Q: What does rev-vdW-DF2 give for GaSbI (P-3m1, trigonal)?
A: The density of states within about 0.2 eV of the Fermi energy is 0.382 states/eV per atom.

When NbSe2 (P63/mmc) is measured, the plasma energy is 1.21 eV (along c, from the integrated optical conductivity, on a single crystal) and the plasma energy is 2.71 eV (in the basal plane, from the integrated optical conductivity, on a single crystal).
Q: What does PBE+D3(BJ) give for NbSe2 (P63/mmc) (at 3 GPa)?
A: The density of states within about 0.2 eV of the Fermi energy is 0.801 states/eV per atom, the orientationally averaged unscreened plasma frequency is 3.205 eV, the unscreened plasma energy in the basal plane is 3.692 eV, the ħω_p,c is 1.886 eV, the ρ<sub>0λ</sub> averaged over transport directions is 15.11 10⁻¹⁶ Ω m² and the resistivity–mean free path product in the basal plane is 11.54 10⁻¹⁶ Ω m².

Q: What does PBE give for Fe<sub>2</sub>PtPd (P4/mmm, tetragonal)?
A: The density of states within about 0.2 eV of the Fermi energy is 0.603 states/eV per atom, the average v<sub>F</sub> is 4.325 10⁵ m/s, the spin polarization P close to the Fermi level is -48.83 % and the maximum local spin moment is 2.903 μB.

Q: What does PBE give for Ta2SiS2 (R-3m)?
A: The density of states within about 0.2 eV of the Fermi energy is 0.336 states/eV per atom.

Task: estimate the PBEsol result for CrNbSe<sub>4</sub> (Cmmm, orthorhombic).
Answer: density of states within about 0.2 eV of the Fermi energy 0.534 states/eV per atom and spin polarization P close to the Fermi level 28.95 %

Q: What does vdW-DF2 give for a nanosheet of MoReSe<sub>4</sub>?
A: The density of states within about 0.2 eV of the Fermi energy is 0.543 states/eV per atom.

Q: What does PBE give for NbOS (Cmmm, orthorhombic) (under an applied pressure of 3 GPa)?
A: The density of states within about 0.2 eV of the Fermi energy is 0.523 states/eV per atom.

Q: What does revTPSS give for AuInSTe (R3m, rhombohedral)?
A: The density of states within about 0.2 eV of the Fermi energy is 0.072 states/eV per atom.

Q: What does r2SCAN give for HfZn<sub>2</sub>Ge (P4/mmm, tetragonal)?
A: The density of states within about 0.2 eV of the Fermi energy is 0.339 states/eV per atom, the average v<sub>F</sub> is 7.722 10⁵ m/s, the polycrystalline shear modulus in the Voigt-Reuss-Hill approximation is 59.85 GPa, the E<sub>Hill</sub> is 153.0 GPa, the C11 is 205.4 GPa and the C12 is 84.72 GPa.

Task: estimate the LDA result for Pd<sub>3</sub>NiGeSi<sub>3</sub> (Pm, monoclinic).
Answer: density of states within about 0.2 eV of the Fermi energy 0.289 states/eV per atom

Q: What does LDA give for AuYO<sub>2</sub> (P4mm, tetragonal) (at the lattice parameters of AuInO<sub>2</sub>)?
A: The density of states within about 0.2 eV of the Fermi energy is 0.421 states/eV per atom and the average v<sub>F</sub> is 2.277 10⁵ m/s.

Task: estimate the PBE result for MoW<sub>2</sub>NbC<sub>4</sub> (Pmm2, orthorhombic).
Answer: density of states within about 0.2 eV of the Fermi energy 0.373 states/eV per atom

Task: estimate the PBE result for MoCrC<sub>2</sub> (P6<sub>3</sub>/mmc, hexagonal) ((0001)-plane biaxial strain: +1%) (remark: doubtful: the average over energy may be far from the value at the Fermi level itself, and can even change the other way).
Answer: density of states within about 0.2 eV of the Fermi energy 0.324 states/eV per atom

Q: What does r2SCAN give for Ga<sub>2</sub>Pb (P-3m1, trigonal) (at the lattice parameters of Al<sub>2</sub>Pb)?
A: The density of states within about 0.2 eV of the Fermi energy is 0.439 states/eV per atom and the average v<sub>F</sub> is 13.34 10⁵ m/s.

Task: estimate the PBE result for PdGa2 (I4/mcm).
Answer: density of states within about 0.2 eV of the Fermi energy 0.400 states/eV per atom

Q: What does LDA give for ordered Hf<sub>0.5</sub>Ti<sub>0.5</sub>Ge<sub>0.5</sub>Si<sub>1.5</sub> (C2, monoclinic) ([001], [010] shear strain component = +1.5%)?
A: The density of states within about 0.2 eV of the Fermi energy is 0.339 states/eV per atom, the energy difference ΔE with respect to the unstrained lattice is 0.806 meV atom⁻¹ and the shear stress is 1.161 GPa.

Task: estimate the PBE result for Cs2AuMnCl6 (P-3m1) (at 6 GPa).
Answer: density of states within about 0.2 eV of the Fermi energy 0.344 states/eV per atom, spin polarization P close to the Fermi level 75.84 % and maximum local spin moment 3.884 μB

Task: estimate the PBEsol result for Fe<sub>5</sub>Co<sub>4</sub>Pd (P4/m, tetragonal) (-0.8% [110] uniaxial strain).
Answer: density of states within about 0.2 eV of the Fermi energy 0.943 states/eV per atom, spin polarization P close to the Fermi level -69.82 %, maximum local spin moment 2.743 μB, energy difference ΔE with respect to the unstrained lattice 0.050 meV atom⁻¹ and σ<sub>uniaxial</sub> (tensile > 0) -0.310 GPa

Q: What does r2SCAN give for Pd<sub>2</sub>Si (P-62m, hexagonal) (under an applied pressure of 7.5 GPa)?
A: The density of states within about 0.2 eV of the Fermi energy is 0.209 states/eV per atom.

Q: What does PBE give for TiCo (Pm-3m, cubic) (remark: not the ground state)?
A: The density of states within about 0.2 eV of the Fermi energy is 0.936 states/eV per atom, the average v<sub>F</sub> is 3.309 10⁵ m/s and the maximum local spin moment is 0.875 μB.

Q: What does r2SCAN+D3(BJ)-ATM give for LaVSe<sub>4</sub> (P2/m, monoclinic)?
A: The density of states within about 0.2 eV of the Fermi energy is 0.569 states/eV per atom, the spin polarization P close to the Fermi level is 79.42 % and the maximum local spin moment is 1.613 μB.

Q: What does PBE give for TiNbV<sub>2</sub>N<sub>4</sub> (P3m1, trigonal) ((0001)-plane biaxial strain: -4.5%)?
A: The density of states within about 0.2 eV of the Fermi energy is 0.613 states/eV per atom, the energy difference ΔE with respect to the unstrained lattice is 72.43 meV atom⁻¹ and the ⟨σ<sub>∥</sub>⟩ (tension positive) is -8.049 GPa.

Q: What does LAK give for PbSnNb2O6 (P4/mmm)?
A: The density of states within about 0.2 eV of the Fermi energy is 0.405 states/eV per atom.

Task: estimate the PBEsol result for GaAlNSb (P3m1, trigonal) (remark: doubtful).
Answer: density of states within about 0.2 eV of the Fermi energy 0.288 states/eV per atom and average v<sub>F</sub> 7.693 10⁵ m/s

Q: What does PBEsol give for NaScMn4As4 (C2/m) (+2% biaxial strain in the (010) plane, other dimensions held)?
A: The density of states within about 0.2 eV of the Fermi energy is 0.645 states/eV per atom, the spin polarization P close to the Fermi level is -21.38 %, the maximum local spin moment is 1.998 μB, the energy difference ΔE with respect to the unstrained lattice is 7.237 meV atom⁻¹ and the ⟨σ<sub>∥</sub>⟩ (tension positive) is 3.513 GPa.

Q: What does PBEsol give for V3B4 (Immm) (-2% biaxial strain in the (010) plane)?
A: The density of states within about 0.2 eV of the Fermi energy is 0.401 states/eV per atom, the energy difference ΔE with respect to the unstrained lattice is 14.99 meV atom⁻¹ and the ⟨σ<sub>∥</sub>⟩ (tension positive) is -14.60 GPa.

Task: estimate the PBE result for LiScFe<sub>2</sub>O<sub>4</sub> (P4/mmm, tetragonal) (under an applied pressure of 6 GPa).
Answer: density of states within about 0.2 eV of the Fermi energy 0.446 states/eV per atom, spin polarization P close to the Fermi level -58.70 % and maximum local spin moment 2.457 μB

Task: estimate the PBEsol result for W2Si3Ge (Amm2) (+1.6% biaxial strain in the (001) plane).
Answer: density of states within about 0.2 eV of the Fermi energy 0.113 states/eV per atom, energy difference ΔE with respect to the unstrained lattice 10.64 meV atom⁻¹ and ⟨σ<sub>∥</sub>⟩ (tension positive) 7.580 GPa

Q: What does PBEsol give for TiVGe2 (Pmmm) (at 6 GPa)?
A: The density of states within about 0.2 eV of the Fermi energy is 0.696 states/eV per atom.

Q: What does PBE give for TaMo<sub>2</sub>N<sub>3</sub> (P-3m1, trigonal)?
A: The density of states within about 0.2 eV of the Fermi energy is 0.561 states/eV per atom.

Task: estimate the PBE result for Zr<sub>2</sub>TaMoC<sub>4</sub> (C2/m, monoclinic) ((100)-plane biaxial strain: +3%, cell clamped out of plane).
Answer: density of states within about 0.2 eV of the Fermi energy 0.399 states/eV per atom, energy difference ΔE with respect to the unstrained lattice 39.95 meV atom⁻¹ and ⟨σ<sub>∥</sub>⟩ (tension positive) 17.01 GPa

Q: What does revPBE give for KSnAs (P6<sub>3</sub>/mmc, hexagonal) (remark: doubtful)?
A: The density of states within about 0.2 eV of the Fermi energy is 0.525 states/eV per atom.